r2SCAN gives TaWMo [Cmmm] an atomic volume of 16.5 Å³/atom.
GFN1-xTB (tight binding) predicts that AlGaAsP [Pmc21] has an atomic volume of 22.2 Å³/atom.
r2SCAN predicts that thallium pyrovanadate [P-3m1] has an atomic volume of 18.3 Å³/atom. Measurements on it find a volume of 18.17 Å³/atom (293 K, diffraction).
PBEsol gives Zr2Si2SeS [P4mm] an atomic volume of 17.3 Å³/atom.
PBEsol gives SnTiSr2O6 [P4/mmm] an atomic volume of 12.6 Å³/atom.
MACE-MPA-0+D3(BJ) (machine-learned potential) gives BiSb3Se2Te4 [Cm] an atomic volume of 30.5 Å³/atom.
EAM (force field) predicts that Mo5Ti [P4/mmm] has an atomic volume of 15.8 Å³/atom.
PBEsol predicts that TiMo3N2 [Imm2] has an atomic volume of 11.7 Å³/atom.
MACE-MPA-0 (machine-learned potential) gives distrontium copper trioxide [Immm] an atomic volume of 14.9 Å³/atom. When it is measured, the volume is 14.54 Å³/atom (diffraction).
PBE gives sodium bismuth disulfide [R-3m] an atomic volume of 24.4 Å³/atom.
LDA predicts that α-tungsten monoboride has an atomic volume of 10.1 Å³/atom. When WB (I41/amd) is measured, the volume is 10.27 Å³/atom (diffraction).
PET-OMat-S (machine-learned potential) gives Mo3TaN4 [C2/m] an atomic volume of 10.3 Å³/atom.
PET-OMAD-S (machine-learned potential) predicts that CsCl-type IrGa [Pm-3m] has an atomic volume of 13.8 Å³/atom. When IrGa (Pm-3m) is measured, the volume is 13.55 Å³/atom (diffraction).
PBEsol gives NbTiCN [P4/mmm] an atomic volume of 10.2 Å³/atom.
r2SCAN predicts that Mo2WSi6 [C222] has an atomic volume of 13.3 Å³/atom.
LDA gives SnCuO2 [P4mm] (remark: doubtful: it relaxed to a cell whose proportions differ from the given one's by over 8%) an atomic volume of 13.5 Å³/atom.
MACE-MPA-0 (machine-learned potential) predicts that SnPb4Se5 [I4/mmm] has an atomic volume of 29.7 Å³/atom.
rev-vdW-DF2 predicts that Mo3WS8 [Pmm2] has an atomic volume of 17.9 Å³/atom.
r2SCAN+D3(BJ) predicts that YCl3 [C2/m] has an atomic volume of 29.9 Å³/atom. Experiment gives it a volume of 31.05 Å³/atom (diffraction).
SevenNet-l3i5 (machine-learned potential) predicts that GaIn2As3 [Imm2] has an atomic volume of 27.6 Å³/atom.
WC gives metallic silver an atomic volume of 16.7 Å³/atom. Measurements on it find a volume of 16.87 Å³/atom (diffraction).
PBEsol predicts that AlZr2N [P63/mmc] has an atomic volume of 16.1 Å³/atom.
PBE predicts that Bi2SnSe2S [Imm2] has an atomic volume of 27.5 Å³/atom.
GFN1-xTB (tight binding) gives SnGeSi14 [Cm] an atomic volume of 22.6 Å³/atom.
PBEsol predicts that Ga2AlIn5P3Sb5 [Pm] has an atomic volume of 28.8 Å³/atom.
LDA predicts that In4As3Sb [Pmm2] has an atomic volume of 29.3 Å³/atom.
PET-OMat-S (machine-learned potential) predicts that Al4Ga2As2PSb3 [Pm] has an atomic volume of 26.3 Å³/atom.
PBEsol gives Cs3As2I9 [P-3m1] an atomic volume of 40.6 Å³/atom.
PET-OMAD-S+D3(BJ) (machine-learned potential) predicts that Cd2SeS [P-4m2] has an atomic volume of 25.6 Å³/atom.
r2SCAN predicts that ZnCdSe2 [R3m] has an atomic volume of 25.7 Å³/atom.
PBE predicts that hafnium(IV) silicate [Cmmm] has an atomic volume of 10.4 Å³/atom. Measurements on HfSiO4 (I41/amd) find a volume of 10.73 Å³/atom (diffraction).
PBEsol gives GeSn3O8 [P-4m2] an atomic volume of 26.6 Å³/atom.